Simulation summary

## Ba3Sr3Ir3Al2Ga [Cm]
HSE06 results
density of states within about 0.4 eV of the Fermi level: 0.655 states/eV per atom

## PtCuF4 [Immm], -1.5% [100] uniaxial strain
r²SCAN results
magnetic moment: 0.10 μB/atom

## Ti2Ta2Nb2C3 [C2/m], +1.5% biaxial strain in the (001) plane, other dimensions held
SevenNet-0 (machine-learned potential) results
energy relative to the unstrained cell: 8.466 meV/atom
mean in-plane stress, positive in tension: 6.243 GPa

## Ba4SnGe3O12 [P1]
r²SCAN results
electron effective mass: 0.54 m_e

## BaIrCu2 [R-3m], fixed BaNiCu2 cell
PBEsol results
bulk modulus: 98 GPa

## BaMn2Pb2 [I4/mmm], on the lattice of BaMn2Sn2
PBEsol results
magnetic moment: 0.00 μB/atom

## Ga2Si2O7 [C2/m], -2.4% uniaxial strain along [001]
GLLB-SC results
calculated band gap: 6.39 eV

## LaBi [Pm-3m]
r2SCAN+rVV10 results
density of states within about 0.2 eV of the Fermi level: 0.647 states/eV per atom
mean Fermi velocity: 3.570 10⁵ m/s

## Ca8BiSbTe4Br2 [C222]
r²SCAN results
formation energy: -1.76 eV/atom

## K4BeAsP [R3m]
rSCAN results
electron effective mass: 0.30 m_e

## CsCrP2S7 [C2]
LDA results
magnetic moment: 0.27 μB/atom

## CO2-III
rev-vdW-DF2 results
electron effective mass: 0.73 m_e

## HfNi8 [I4/mmm]
MACE-MPA-0 (machine-learned potential) results
lowest optical phonon at the zone centre (negative if imaginary): 108.9 cm⁻¹

## Ca2Au2Cd3 [C2/m]
r²SCAN results
density of states within about 0.2 eV of the Fermi level: 0.405 states/eV per atom

## Bi2S3 [P31c], -1.6% (0001) biaxial strain
PBEsol results
electron effective mass: 0.20 m_e
experiment: Bi2S3 (Pnma): electron mass = 0.76 m_e (polycrystal, 3.4e+19 carriers per cm³, 295 K)

## Zr3NbCN3 [P4/mmm]
HSE06 results
bulk modulus: 283 GPa